First-principles data

tetragonal NiCoPdMoGe2 (P4mm, no. 99), 2/2 superlattice / DFT (r2SCAN) / ΔHf: -0.15 eV atom⁻¹
tetragonal TaSbRh6 (P4/mmm, no. 123), 2/2 superlattice / hybrid DFT (HSE06) / ΔHf: -0.65 eV atom⁻¹
tetragonal MoTaN (P4/nmm, no. 129) / mBEEF (remark: doubtful: it includes the strain energy of another functional's geometry) / ΔHf: -0.75 eV atom⁻¹
hexagonal ReTe2 (P6_3/mmc, no. 194) / rev-vdW-DF2 / ΔHf: 0.21 eV atom⁻¹
ScCoBC (Pmm2), 1 + 1 superlattice / MACE-MPA-0 (machine-learned potential) / ΔHf: -0.33 eV atom⁻¹
B2AsP (Pmc21) / PET-OMat-S (machine-learned potential) / ΔHf: -0.19 eV atom⁻¹
triclinic Hg3Cd3S4Se2 (P1, no. 1), 1/1 superlattice / r²SCAN+rVV10 / ΔHf: -0.49 eV atom⁻¹
tetragonal GaInCr8 (P4/m, no. 83), 1/1 superlattice / DFT (PBEsol) (remark: not the ground state; doubtful) / ΔHf: 0.12 eV atom⁻¹
tetragonal VGa2PO8 (P-4, no. 81), 1/1 superlattice / MS0 (remark: doubtful: it includes the strain energy of another functional's geometry) / ΔHf: -2.26 eV atom⁻¹
FePtNiCu (I-4m2) / SevenNet-l3i5 (machine-learned potential) / ΔHf: -0.15 eV atom⁻¹
tetragonal AuPtTaMg (P4mm, no. 99), 3/3 superlattice / TPSS / ΔHf: -0.48 eV atom⁻¹
Pt2Pd2Fe3Co3 (Pmn21), 2 + 2 superlattice / DFT (r2SCAN) (remark: doubtful: it includes the strain energy of another functional's geometry) / ΔHf: -0.09 eV atom⁻¹
monoclinic Cu2C2N2SeS (Pc, no. 7), 2/2 superlattice / hybrid DFT (HSE06) / ΔHf: 0.16 eV atom⁻¹
cubic Zn2C (Fm-3m, no. 225) / DFT-LDA / ΔHf: 0.66 eV atom⁻¹
L12 GaPt3 (Pm-3m, no. 221) / RPA@r²SCAN / ΔHf: -0.48 eV atom⁻¹ [experiment: formation enthalpy = -165 kJ/mol (powder, direct synthesis calorimetry at 1373 K)]
orthorhombic InCdPt10 (Cmmm, no. 65), 2/2 superlattice / DFT (r2SCAN) / ΔHf: -0.22 eV atom⁻¹
HfNbSeSTe2 (P3m1), 1 + 1 superlattice / LAK (remark: doubtful: it includes the strain energy of another functional's geometry) / ΔHf: -0.92 eV atom⁻¹
trigonal Zr2SrBaAs4 (P-3m1, no. 164), 2/2 superlattice / hybrid DFT (HSE06) (remark: doubtful: it includes the strain energy of another functional's geometry) / ΔHf: -1.31 eV atom⁻¹
rhombohedral GaAgCuRuSc4 (R3m, no. 160), 1/1 superlattice / DFT (r2SCAN) / ΔHf: -0.50 eV atom⁻¹
rhombohedral CoRu3Sc2 (R-3m, no. 166) / MACE-MPA-0 (machine-learned potential) / ΔHf: -0.34 eV atom⁻¹
tetragonal AuCdTi4 (P4/mmm, no. 123), 1/1 superlattice / hybrid DFT (HSE06) / ΔHf: -0.21 eV atom⁻¹
orthorhombic SnZn2Co2Ge (Amm2, no. 38), 1/1 superlattice / DFT (PBEsol) / ΔHf: -0.10 eV atom⁻¹
Fe3CoPdPt (P2/m), 2 + 2 superlattice / PET-OMat-S (machine-learned potential) / ΔHf: -0.09 eV atom⁻¹
tetragonal GaZnNi2Pd2Hf2 (P-4m2, no. 115), 2/2 superlattice / OFR2 / ΔHf: -0.57 eV atom⁻¹